Computed values

WC predicts that a sheet of Sb2Se3 has an electron affinity (EA) of 4.38 eV.

PBEsol gives a (11-20)-oriented HgMg$_{3}$S$_{2}$Te$_{2}$ surface (P3m1, No. 156) (8.6 Å film) an E$_{surf}$ of 0.27 J m-2.

r2SCAN predicts that zirconium replacing vanadium (Zr$_\text{V}$) in rock-salt vanadium monocarbide (Fm-3m, No. 225) (1 in 16) has a lattice parameter a of 4.190 angstrom, a mean distance between the dopant and its 6 nearest neighbours of 2.184 angstrom and a lattice volume change on a per-atom basis of 3.023 %.

SevenNet-l3i5 (machine-learned potential) gives a (001)-oriented MnP-type nickel monosilicide surface (Pnma, No. 62) (11.3 Å film) an E$_{surf}$ of 1.69 J m-2.

r2SCAN+D3(BJ) gives an isolated sheet of WMo$_{2}$S$_{3}$Se$_{3}$ (Cm, No. 8) (2 layers) (remark: doubtful) a valence band maximum below the vacuum level of 5.12 eV.

PBEsol predicts that Cu$_{3}$Se$_{2}$ (P-42$_{1}$m, No. 113) has an E$_{form}$ of -0.14 eV per atom. As measured, it has a formation enthalpy of -94.6 kJ/mol (powder, 298.15 K, EMF).

r2SCAN gives a neutral As vacancy in rock-salt AlAs (Fm-3m) (54-atom cell) an average displacement of first-nearest-neighbor atoms away from the defect site of 0.234 angstrom and a displacement d$_{max}$ of the most displaced host atom of 0.234 angstrom.

PBEsol gives a (10-10)-oriented anti-NiAs-type rhodium monoboride surface (8.7 Å film) an E$_{vac}$ − E$_{F}$ of 4.45 eV.

SevenNet-0+D3(BJ) (machine-learned potential) predicts that a sheet of Bi3SbTe6 (Cm) (1 layer) has a cleaving energy of 0.43 J m-2.

PET-OMat-S (machine-learned potential) gives a (110)-oriented zinc(II) selenide surface (7.9 Å film) an E$_{surf}$ of 0.30 J m-2. As measured, the (110) surface of ZnSe (F-43m) has a surface energy of 0.6 J/m² ((110) face, fracture energy, fracture experiments).

PBE predicts that BaSrTiSnO6 (Pmmm) has a V/N of 13.4 Å³ per atom.

r2SCAN gives ruthenium replacing rhodium (Ru$_\text{Rh}$) in MgRh$_{2}$O$_{4}$ (I4$_{1}$/amd, No. 141) (1 in 8) a substitution energy of 0.29 eV.

r2SCAN+rVV10 predicts that α-iron has a density of states within about 0.2 eV of the Fermi energy of 0.724 states/eV per atom, a mean Fermi speed of 4.434 10⁵ m/s, a spin polarisation near the Fermi level of -66.37 % and a largest local spin magnetic moment μ$_{spin}$ of 2.646 μB. Experiment gives Fe (Im-3m) an ordered moment of 2.22 μB (bcc, for Fe, polarised neutron diffraction).

PET-OMat-S (machine-learned potential) predicts that a (11-20)-oriented Ga$_{2}$Al$_{3}$PSb$_{4}$ surface (R3m, No. 160) (4.2 Å film) has an E$_{surf}$ of 0.41 J m-2.

PBE+D3(BJ) gives bromine replacing selenium (Br$_\text{Se}$) (site 2 of 2) in γ-gallium(II) selenide (under -1.5% of biaxial strain in the (0001) plane, 3.85% Br) a lattice parameter a of 3.717 angstrom, a cell parameter along the c axis of 24.01 angstrom, a mean distance between the dopant and its 3 nearest neighbours of 2.631 angstrom and a lattice volume change on a per-atom basis of -0.189 %.

HSE06 gives an isolated sheet of Si$_{3}$H an electron affinity (EA) of 3.50 eV.

LDA predicts that a sheet of ZrSnSe4 (P2/m) (1 layer) has a density of states within about 0.2 eV of the Fermi energy of 0.218 states/eV per atom.

PET-OMat-S (machine-learned potential) predicts that a (001)-oriented β-InGaO$_{3}$ surface (17.7 Å film) has an E$_{surf}$ of 1.30 J m-2.

TPSS predicts that a neutral vacancy on the aluminum sublattice (V$_\text{Al}$) (next to 4 As) in Al$_{4}$PAs$_{2}$Sb (P3m1, No. 156) (32-atom cell, from the pure elements) (remark: doubtful: it includes the strain energy of another functional's geometry) has a formation energy of 3.17 eV.

PBEsol+D3(BJ) gives Si substituting for P (next to 2 P) in HgP4 (P21/c) (1 in 24) (remark: doubtful: it includes the strain energy of another functional's geometry) a substitution energy of 0.28 eV.

PBEsol gives Cd$_{3}$SeS$_{2}$ (Cmc2$_{1}$, No. 36) an E$_{form}$ of -0.61 eV per atom.

PBE predicts that the (100) surface of InGa2P2As (Imm2) (6.1 Å film) has an electron affinity (EA) of 4.63 eV.

PBE gives a neutral O interstitial in Al2SiO5 (Pnnm) (32-atom cell, from the pure elements) a formation energy of 2.20 eV.

PBE predicts that a neutral Ge-on-Hf antisite (site 2 of 2) in Hf2GeSiO8 (I-4) (24-atom cell) has a calculated largest spacing between adjacent energy levels near the Fermi level of 2.103 eV and a calculated E$_{gap}$ (HOMO-LUMO) of 2.103 eV.

HSE06@PBE predicts that an isolated sheet of YLuCl$_{6}$ (C2, No. 5) (3 layers) has a valence band maximum below the vacuum level of 9.19 eV.

r2SCAN+rVV10 gives MgSnGe$_{4}$O$_{6}$ (Pmm2, No. 25) an average distance from Ge to its 4 nearest neighbors of 2.048 angstrom.

optB88-vdW predicts that a neutral vacancy on the tellurium sublattice (V$_\text{Te}$) in Cu$_{3}$TeS$_{3}$Cl (R3m, No. 160) (32-atom cell) has a calculated largest spacing between adjacent energy levels near the Fermi level of 0.587 eV and a calculated E$_{gap}$ (HOMO-LUMO) of 0.000 eV.

PBE predicts that YNiSi3 (Cmmm) has a calculated E$_{gap}$ of 0.00 eV. Experimentally, YNiSi3 (Cmmm) has a band gap of 0 eV (a metal, no gap).

LAK predicts that Li$_{3}$Pb (Fm-3m, No. 225) has a density of states within about 0.4 eV of the Fermi energy of 0.304 states/eV per atom.

r2SCAN predicts that a neutral vacancy on the carbon sublattice (V$_\text{C}$) in calcite calcium carbonate (R-3c, No. 167) (30-atom cell, from the pure elements) has a formation energy of 7.03 eV.

LDA predicts that a neutral vacancy on the silicon sublattice (V$_\text{Si}$) (site 6 of 8) in Ge$_{3}$Si$_{4}$ (Cm, No. 8) (42-atom cell) has an average displacement of first-nearest-neighbor atoms away from the defect site of -0.528 angstrom and a displacement d$_{max}$ of the most displaced host atom of 1.858 angstrom.

r2SCAN predicts that an isolated sheet of HfSTe (P6$_{3}$mc, No. 186) (4 layers) (remark: doubtful) has an electron affinity (EA) of 5.36 eV.